BaAu3Si (P4/nmm): theory against experiment

Lattice constant a. Calculations give 6.595 Å with r²SCAN. In the lab it is 6.488 Å (single crystal, single-crystal X-ray diffraction).

Lattice constant c. Calculations give 5.24 Å with r²SCAN. Measurements give 5.305 Å (single crystal, single-crystal X-ray diffraction).